{"formula": "CuGaSe2", "sg": "I41/amd", "xc": "r²SCAN", "remark": "doubtful: it includes the strain energy of another functional's geometry", "formation energy [eV per atom]": -0.32, "experimental value": "CuGaSe2 (I-42d): formation enthalpy -316.6 kJ/mol"}
{"formula": "Ga₃PAsSb", "sg": "Imm2, #44", "case": "(001)-plane biaxial strain: +0.5%", "xc": "HSE06@PBE", "theoretical smallest direct gap [eV]": 0.981}
{"formula": "GeGaSbTe₄", "case": "free-standing 2D crystal", "xc": "GGA-PBEsol", "remark": "doubtful", "work function [eV]": 5.06}
{"formula": "MoN", "sg": "P63/mmc", "case": "+2.4% uniaxial strain along [0001]", "xc": "GGA-PBEsol", "energy relative to the unstrained cell [meV/atom]": 11.88, "uniaxial stress, positive in tension [GPa]": 15.93}
{"formula": "CrVO₃", "sg": "R3c, #161", "case": "under +4.5% shear between [11̄00] and [112̄0]", "xc": "GGA-PBE", "density of states within about 0.2 eV of the Fermi level [states/eV per atom]": 0.498, "spin polarisation near the Fermi level [%]": -100, "largest spin moment on one atom [μB]": 2.098, "energy relative to the unstrained cell [meV/atom]": 5.290, "shear stress [GPa]": 3.842}
{"formula": "CoNi₃Si₈", "sg": "Pm3̄m, #221", "xc": "GFN1-xTB (tight binding)", "volume [Å³ per atom]": 14.5}
{"formula": "CoCuAl₂", "sg": "P4/mmm, #123", "xc": "GGA-PBEsol", "density of states within about 0.2 eV of the Fermi level [states/eV per atom]": 0.489, "mean Fermi velocity [10⁵ m/s]": 4.447, "shear modulus (Hill average) [GPa]": 78.26, "Young's modulus (Hill average) [GPa]": 201.7, "elastic constant C11 [GPa]": 233.4, "elastic constant C12 [GPa]": 120.9}
{"formula": "K₄Br₃Cl", "sg": "Im3̄m, #229", "xc": "r²SCAN+D4", "volume [Å³ per atom]": 29.9}
{"formula": "FeCo₂Ni", "sg": "P4/mmm, #123", "case": "uniaxial strain ε = -1% along [100]", "xc": "GGA-PBE", "density of states within about 0.2 eV of the Fermi level [states/eV per atom]": 0.917, "spin polarisation near the Fermi level [%]": -47.65, "largest spin moment on one atom [μB]": 2.520}
{"formula": "hcp Ru", "sg": "P63/mmc", "case": "at 2 GPa", "xc": "GGA-PBEsol", "volume [Å³ per atom]": 13.2, "experimental value": "Ru (P63/mmc) at ambient pressure: volume 13.55 Å³/atom (diffraction)"}
{"formula": "CuPt-ordered InGaP₂", "sg": "R3m, #160", "case": "(0001)-plane biaxial strain: +2%", "xc": "LDA", "lowest optical phonon at the zone centre (negative if imaginary) [cm⁻¹]": 63.74}
{"formula": "MnHfO3", "sg": "R3c", "xc": "SevenNet-l3i5 (machine-learned potential)", "shear modulus (Hill average) [GPa]": 69.55, "Young's modulus (Hill average) [GPa]": 183.4, "elastic constant C11 [GPa]": 275.3, "elastic constant C12 [GPa]": 137.7, "elastic constant C13 [GPa]": 121.2, "elastic constant C33 [GPa]": 220.1}
{"formula": "TaSiC2", "sg": "P-4m2", "xc": "rVV10", "remark": "doubtful: it includes the strain energy of another functional's geometry", "formation energy [eV per atom]": 0.20}
{"formula": "Ga₂BAl₃N₆", "sg": "P31m, #157", "case": "(0001)-plane biaxial strain: +1%", "xc": "GGA-PBEsol", "strain normal to the (0001) plane [%]": -0.500}
{"formula": "MgH₄ZnO₄", "sg": "P2/m, #10", "xc": "r²SCAN+D3(BJ)", "remark": "doubtful", "hole mass (harmonic mean over directions) [m_e]": 1.348}
{"formula": "gold", "sg": "Fm3̄m, #225", "case": "(001)-plane biaxial strain: +4.5%", "xc": "GGA-PBE", "density [g/cm³]": 18.10, "mean distance to the nearest neighbour [Å]": 2.896, "shortest distance from Au to its first shell of neighbours [Å]": 2.896, "longest distance from Au to its first shell of neighbours [Å]": 3.071, "strain normal to the (001) plane [%]": -7.760, "experimental value": "unstrained Au (fc cubic, Fm-3m): density 19.3 g/cm³ (293 K)"}
{"formula": "Mg₂Ag₃In₃", "sg": "P6̄m2, #187", "xc": "LDA", "bulk modulus [GPa]": 78}
{"formula": "silver bromide", "sg": "Fm3̄m, #225", "case": "lattice parameters set to AgCl values", "xc": "HSE06", "theoretical smallest direct gap [eV]": 4.438, "experimental value": "unstrained AgBr (phase not stated): smallest direct gap 4.44 eV (4.2 K, exciton peak plus binding energy, optical absorption)"}
{"formula": "ScAlN₂", "sg": "P3m1, #156", "xc": "GGA-PBE", "volume [Å³ per atom]": 12.5}
{"formula": "Hf₂SSe₃", "sg": "Cm, #8", "xc": "LDA", "theoretical smallest direct gap [eV]": 0.364, "experimental value": "Hf2SSe3 (alloy, P-3m1): band gap 1.35 eV (300 K, optical absorption edge)"}
{"formula": "vanadium disulfide", "sg": "P3̄m1, #164", "case": "+3.6% biaxial strain parallel to (0001), zero out-of-plane strain", "xc": "r²SCAN+rVV10", "density of states at the Fermi level [states/eV per atom]": 1.145, "mean Fermi velocity [10⁵ m/s]": 2.246, "energy relative to the unstrained cell [meV/atom]": 26.46, "mean in-plane stress, positive in tension [GPa]": 6.385}
{"formula": "Sr2ZrTiO6", "sg": "Fm-3m", "xc": "r²SCAN0", "theoretical smallest direct gap [eV]": 5.164}
{"formula": "Na₄LiF₅", "sg": "I4/mmm, #139", "xc": "PET-MAD-S 1.6 (machine-learned potential)", "formation energy [eV per atom]": -2.98}
{"formula": "Ni₂AsBr", "sg": "P6̄m2, #187", "case": "under 15 GPa pressure", "xc": "WC", "volume [Å³ per atom]": 14.0}